We ran GGA-PBEsol on Ta2WMo (No. 225) (remark: doubtful) and found that its mean density of states in a window of roughly ±0.2 eV centred on EF is 0.694 states/eV per atom and its average vF is 6.898 10⁵ m/s. We ran GGA-PBEsol on LiYSe2 (No. 166) (at the lattice parameters of LiYS2) and found that its theoretical Eg is 0.76 eV. When CaMoS4 (No. 88) is calculated with DFT-LDA, the Debye temperature from elastic constants is 246.1 K. We ran GGA-PBEsol on K2TiRuO6 (No. 38) and found that its Debye temperature from elastic constants is 434.3 K. We ran GGA-PBEsol on Ba2ZnNAs (No. 11) and found that its shear sound speed (polycrystalline) is 2.070 km s⁻¹ and its Debye temperature from elastic constants is 234.2 K. When GaRhF6 (No. 148) is calculated with PET-MAD-S 1.6+D3(BJ) (machine-learned potential), the atomic volume is 11.4 A^3/atom. When gamma-TiAl (No. 123) (-3% axial strain in the [001] direction) is calculated with HSE, the atomic volume is 15.8 A^3/atom. We ran GGA-PBEsol on CaRhNiSi2 (I-4m2) (-1.2% uniaxial strain along [110]) and found that its atomic volume is 15.5 A^3/atom. When L12 Pt3Ag (No. 221) (under biaxial strain of +2.4% in the (001) plane, other dimensions fixed) is calculated with HSE, the theoretical Eg is 0.00 eV. Experiment gives Ca2Sb2O7 (Fd-3m) a volume of 12.27 Å³/atom (diffraction). When Ca2Sb2O7 (C2/m) is calculated with DFT-LDA, the atomic volume is 15.8 A^3/atom. We ran r²SCAN on In2Al3PAs4 (No. 119) (remark: without LO-TO splitting) and found that its maximum zone-center phonon frequency (no LO-TO splitting) is 412 cm^-1. We ran GGA-PBEsol on YCd2PO6 (No. 148) and found that its formation energy is -2.05 eV/atom. We ran DFT-LDA on Sn3Se4Te2 (No. 156) and found that its mean density of states in a window of roughly ±0.2 eV centred on EF is 0.261 states/eV per atom. We ran r²SCAN on Hf2V3Co (R-3m) (-1% uniaxial strain along [11-20]) and found that its min. optical phonon freq. at Γ (imag. as negative) is 103.3 cm^-1. We ran r²SCAN on RuGe (No. 62) and found that its atomic volume is 14.7 A^3/atom. We ran rVV10 on ZrTaSe2Te2 (No. 156) (remark: without LO-TO splitting) and found that its maximum zone-center phonon frequency (no LO-TO splitting) is 247 cm^-1.